Computed values

Li₂CdI₄ in I4̄2m by PET-OMat-S (machine-learned potential) → bulk modulus 8 GPa
GeS₂ in Pnnm by r2SCANh → calculated smallest direct gap 1.315 eV
1T-PtSe₂ by r2SCAN+D3(BJ) → lattice constant a 3.729 Å, lattice constant c 5.234 Å, density 9.298 g/cm³, mean distance to the nearest neighbour 2.513 Å, mean distance from Se to its 3 nearest neighbours 2.513 Å [measured: a = 3.724, c = 5.062 Å (trigonal, C6), density 9.53 g/cm³]
Mg₃In₂ in P3̄m1 by r2SCAN meta-GGA → density 3.995 g/cm³, mean distance to the nearest neighbour 2.969 Å, lattice constant a 4.833 Å, lattice constant c 6.217 Å, mean distance from the In site to its 11 nearest neighbours 3.176 Å
ScMnPb in P6₃/mmc by HISS (remark: doubtful) → volume 22.2 Å³/atom
ZnSn in Pm3̄m by r2SCAN meta-GGA → formation energy 0.29 eV/atom
HfTiO₄ in I4₁/amd by HLE16 → calculated smallest direct gap 3.361 eV
TaRuC in P-62m by WC → density of states within about 0.2 eV of the Fermi level 0.523 states/eV per atom
Ta5NbCd3Ag in Amm2 by r2SCAN meta-GGA → density of states within about 0.4 eV of the Fermi level 0.501 states/eV per atom, highest zone-centre vibration of the computed cell 240.0 cm⁻¹, energy of mixing from Ta6Cd3Ag and Nb6Cd3Ag in the Amm2 structure 2.175 meV/atom
BaSnF6 in Fm-3m, -1.6% biaxial strain in the (001) plane by r2SCAN meta-GGA → density 3.338 g/cm³, mean distance to the nearest neighbour 2.034 Å, shortest distance from Ba to its first shell of neighbours 2.527 Å, longest distance from Ba to its first shell of neighbours 2.600 Å, strain normal to the (001) plane 0.274 %
LiMgPdSn in F4̄3m by HSE06 hybrid DFT → volume 16.8 Å³/atom [measured: volume 16.54 Å³/atom (diffraction)]
AlIn5N6 in R3 by DFT-LDA → volume 14.1 Å³/atom
CsCaLaCl₆ in P312 by vdW-DF3-opt1 → volume 35.2 Å³/atom
YN in P6₃/mmc, +1.5% [11̄00]/[112̄0] shear strain by DFT (PBEsol) → calculated band gap 0.61 eV [measured: unstrained YN (Fm-3m): band gap 1.5 eV]
In₃Ga₅P₈ in P3m1 by DFT (PBEsol) (remark: without LO-TO splitting) → highest zone-center phonon 378 cm-1
CaAgP in P6₃/mmc by HSE06 hybrid DFT → calculated band gap 0.83 eV